Calculated properties

[r2SCAN+rVV10] 1T-NiTe2 (remark: doubtful: it includes the strain energy of another functional's geometry): formation energy = -0.24 eV/atom; vs lab value: formation enthalpy = -21 kcal/mol (298 K)
[PBEsol] HfVO4 (Cmmm), -1.5% biaxial strain in the (001) plane: net magnetic moment = 0.17 μB/atom
[GW (G0W0 from PBE)] AlSc2Ga3PN5 (P3), (11-20) biaxial strain, ε = +4.5%: calculated smallest direct gap = 2.975 eV
[PBE] RbB2C6 (Amm2): calculated band gap = 0.00 eV
[optB86b-vdW] alpha-Ge: density of states within about 0.2 eV of the Fermi level = 0.033 states/eV per atom, shear modulus (Hill average) = 41.67 GPa, Young's modulus (Hill average) = 101.8 GPa, elastic constant C11 = 102.1 GPa, elastic constant C12 = 40.23 GPa, elastic constant C44 = 50.87 GPa; vs lab value: shear modulus = 52 GPa (300 K, sqrt(C44(C11-C12)/2) from single-crystal constants), Young's modulus = 132 GPa, C11 = 129 GPa (single crystal, 300 K), C12 = 48.3 GPa (single crystal, 298 K), C44 = 67.1 GPa (single crystal, 298 K)
[PET-OMAD-S (machine-learned potential)] BiInS2 (P3m1): volume = 37.2 Å³/atom
[PBE+D3(BJ)] Pt2TiSe3S3, two-dimensional structure, in the SnPt2Se3S3 lattice: mean distance to the nearest neighbour = 2.471 Å, height between the outermost atoms = 12.46 Å, mean distance from the Ti site to its 6 nearest neighbours = 2.537 Å
[PET-OMat-S (machine-learned potential)] ordered Ga0.5Al0.5N (P3m1), (0001) biaxial strain, ε = +1.2%: volume = 11.4 Å³/atom
[PBE] Al3Ga4P7 (R3m), (0001) biaxial strain, ε = +1%: strain normal to the (0001) plane = -0.442 %
[WC] Ge2CO6 (C2), under +1.5% shear between [010] and [100]: mean electron effective mass = 0.56 m_e
[PBEsol] β-MoGe2 (I4/mmm): lattice constant a = 3.299 Å, lattice constant c = 8.192 Å, density = 8.987 g/cm³, mean distance to the nearest neighbour = 2.666 Å, shortest distance from Mo to its first shell of neighbours = 2.684 Å, longest distance from Mo to its first shell of neighbours = 2.768 Å; vs lab value: a = 3.313, c = 8.195 Å (β, X-ray diffraction), density = 8.91 g/cm³ (β, MoSi2 type, X-ray)
[SevenNet-l3i5 (machine-learned potential)] zincblende MgO: formation energy = -2.59 eV/atom; vs lab value: MgO (Fm-3m): formation enthalpy = -603 kJ/mol (from combustion enthalpy of the element)
[r2SCAN+rVV10] Al3PtRu4Ti2 (R3m): formation energy = -0.94 eV/atom
[PBEsol] Nb4HfC2N3 (R3m), 8 GPa: lattice constant a = 3.107 Å, lattice constant c = 38.20 Å, density = 9.612 g/cm³, mean distance to the nearest neighbour = 2.184 Å, shortest distance from N to its first shell of neighbours = 2.166 Å, longest distance from N to its first shell of neighbours = 2.236 Å
[PW91] AlV6SiC4 (P-6m2): density of states within about 0.4 eV of the Fermi level = 0.557 states/eV per atom
[SevenNet-l3i5 (machine-learned potential)] YAgS2 (R-3m): volume = 21.7 Å³/atom
[rSCAN] ZrSi3Ge4 (P3m1) (remark: doubtful: the gap is so narrow that the bands may be inverted): hole mass (harmonic mean over directions) = 0.236 m_e
[WC] Hg2GaK (F-43m): formation energy = -0.02 eV/atom
[PBE] CrTiHf2N4 (P2/m), (100) biaxial strain, ε = +1%: net magnetic moment = 0.00 μB/atom
[PBEsol] PbB2GeO6 (R-3): calculated smallest direct gap = 4.319 eV
[B3LYP] rocksalt ScN: calculated band gap = 1.38 eV; vs lab value: band gap = 0.9 eV
[PBE] gamma-CuI (F-43m) (remark: without LO-TO splitting): highest zone-center phonon frequency = 121 cm-1; vs lab value: highest zone-centre phonon = 126 cm⁻¹ (300 K, inelastic neutron scattering)
[PBE] FeHfGe (P-62m): density = 11.06 g/cm³, mean distance to the nearest neighbour = 2.554 Å, lattice constant a = 6.682 Å, lattice constant c = 3.576 Å, mean distance from the Hf site to its 15 nearest neighbours = 3.018 Å; vs lab value: a = 6.56, c = 3.725 Å (single crystal, single-crystal X-ray diffraction)
[Stillinger-Weber (force field)] CdTe (P6422) (remark: without LO-TO splitting): highest zone-center phonon frequency = 173 cm-1; vs lab value: CdTe (F-43m): highest zone-centre phonon = 141 cm⁻¹ (Raman scattering)
[PBE] Li6NBr3 (I4/m), -4.5% uniaxial strain along [100]: mean electron effective mass = 0.35 m_e
[GFN1-xTB (tight binding)] Mo3WSSe7, two-dimensional structure, strained +2% along both in-plane axes: hole mass (harmonic mean over directions) = 1.699 m_e, energy relative to the unstrained cell = 7.924 meV/atom, mean in-plane stress, positive in tension = 1.915 N/m
[PBEsol] ordered Si0.5Ge0.25Sn0.25 (P3m1), (0001) biaxial strain, ε = -4.5%: volume = 22.6 Å³/atom
[r2SCAN] ordered AlP0.6Sb0.4 (R3m): density = 3.280 g/cm³, mean distance to the nearest neighbour = 2.443 Å, lattice constant a = 4.064 Å, lattice constant c = 50.05 Å, mean distance from the Al site to its 4 nearest neighbours = 2.497 Å
[PBEsol] CdPtSeTe (P4/mmm): volume = 21.7 Å³/atom
[LDA] Pt2ReGa (Fm-3m), on the lattice of Pt2MnGa: net magnetic moment = 0.00 μB/atom
[PBE+D3(BJ)] BiSe3 (P4/mmm), in the AuSe3 lattice: density of states within about 0.2 eV of the Fermi level = 0.488 states/eV per atom, elastic constant C11 = 253.0 GPa, elastic constant C12 = 80.64 GPa, elastic constant C13 = 74.27 GPa, elastic constant C33 = 204.8 GPa, elastic constant C44 = -4.92 GPa
[AM05] BiMn (P63/mmc), (0001) biaxial strain, ε = +1.2%: volume = 22.2 Å³/atom; vs lab value: unstrained BiMn (P63/mmc): volume = 24.50 Å³/atom (diffraction)